Computed values

Pb₂HfTiO₆ (Pmm2, orthorhombic), uniaxial [010] strain of -2% | DFT-PBEsol | calculated energy gap 2.3 eV
LaRh₃B (Pm3̄m, cubic), uniaxial [001] strain of +1.5% | DFT-PBEsol | atomic volume 15 A^3/atom [expt.: unstrained LaRh3B (Pm-3m): volume = 15.27 Å³/atom (diffraction)]
AuCu₅Cl₆ (P3m1, trigonal) | SevenNet-0 (machine-learned potential) (remark: without LO-TO splitting) | top zone-centre optical mode 294 1/cm
α-PbF2 (Pnma), +3.6% biaxial strain in the (001) plane, other dimensions held | DFT-PBEsol (remark: without LO-TO splitting) | top zone-centre optical mode 337 1/cm [expt.: unstrained PbF2 (Fm-3m): highest zone-centre phonon = 257 cm⁻¹ (300 K, Raman scattering)]